With LDA (VWN), we obtain for gallium arsenate [I$\bar{4}$, #82] a calculated energy gap of 3.44 eV.
Calculations on wolframite-type MgWO4 [P2/c] (-0.8% biaxial strain in the (001) plane) with HSE06 hybrid DFT yield a calculated energy gap of 4.87 eV. Experiment gives unstrained MgWO4 (P2/c) a band gap of 4.95 eV (77 K, excitation threshold of thermally stimulated luminescence).
Calculations on PdPtBr$_{6}$ [R$\bar{3}$, #148] with HSEsol (remark: doubtful: a missing or small moment may come from starting with too little spin, or none) yield a calculated energy gap of 0.00 eV.
Calculations on CaLa$_{2}$InN [P4/mmm, #123] (same cell size and shape as SrLa$_{2}$InN) with HSE06 hybrid DFT yield a calculated energy gap of 0.00 eV.
With PBEsol+D3(BJ), we obtain for SrLaNO [R3m, #160] a calculated energy gap of 1.59 eV.
With HISS, we obtain for In$_{6}$P$_{3}$BiSb$_{2}$ [P3m1, #156] a calculated energy gap of 0.00 eV.
With HSE06 hybrid DFT, we obtain for Al$_{2}$NP [Pmn2$_{1}$, #31] (ε$_{biax}$ = -1.5% in the (001) plane) a calculated energy gap of 1.08 eV.
Calculations on CH4 [I-43m] (at 1.5 GPa) with DD-r²SCANH yield a calculated energy gap of 12.71 eV.
Calculations on SnSiGe$_{2}$ [Pmm2, #25] (at 4.5 GPa) with DFT-LDA yield a calculated energy gap of 0.00 eV.
With PBEsol+SOC, we obtain for SrCd$_{2}$N$_{2}$ [P$\bar{3}$m1, #164] a calculated energy gap of 0.00 eV.
With HSE06 hybrid DFT, we obtain for silver thiophosphate [P$\bar{4}$3m, #215] (ε$_{biax}$ = +0.5% in the (111) plane) a calculated energy gap of 1.16 eV. Experimentally, unstrained Ag3PS4 (Pmn21) has an optical gap of 2.43 eV (at room temperature, by diffuse reflectance).
With DFT-LDA, we obtain for Zn$_{4}$As$_{2}$IBr [I$\bar{4}$, #82] (ε$_{biax}$ = +0.8% in the (100) plane) a calculated energy gap of 1.07 eV.
With r²SCAN+rVV10, we obtain for nickel tungstate [P2/c, #13] (remark: not the ground state) a calculated energy gap of 1.86 eV. As measured, it has a band gap of 2.97 eV (wolframite).
Calculations on In2YSi2 [I4/mmm] (on the lattice of Mg2YSi2) with DFT (PBEsol) yield a calculated energy gap of 0.00 eV.
Calculations on phosphorus trichloride [P6$_{3}$, #173] (at 1 GPa) with HSE06+D3 yield a calculated energy gap of 5.02 eV.
Calculations on As$_{4}$SiS$_{8}$ [F$\bar{4}$3m, #216] (at 2 GPa) with r2SCAN meta-GGA yield a calculated energy gap of 1.20 eV.
With DSH, we obtain for SiGeCl$_{4}$ [Pmn2$_{1}$, #31] a calculated energy gap of 4.14 eV.
Calculations on LaFe$_{2}$C$_{2}$ [I4/mmm, #139] (ε$_{biax}$ = +1.5% in the (001) plane) with HSE06 hybrid DFT yield a calculated energy gap of 0.00 eV.
With HSE06 hybrid DFT, we obtain for CuGa3P2Te2 [P-4m2] a calculated energy gap of 1.20 eV.
With HSE06 hybrid DFT, we obtain for Ga$_{2}$SeTe$_{2}$ [Imm2, #44] a calculated energy gap of 1.96 eV. As measured, Ga2SeTe2 (defect zincblende with ordered vacancy planes, F-43m) has a band gap of 1.22 eV (optical transmission and reflectance).
With revPBE0, we obtain for Al4Se3S3 [Cm] a calculated energy gap of 3.11 eV.
With DFT-LDA, we obtain for NaKSe [R$\bar{3}$m, #166] a calculated energy gap of 1.47 eV.
Calculations on La$_{2}$Co$_{8}$AlGa [Immm, #71] with DFT (PBEsol) yield a calculated energy gap of 0.00 eV.
With r2SCAN meta-GGA, we obtain for C5Si3 [Cm] a calculated energy gap of 1.55 eV.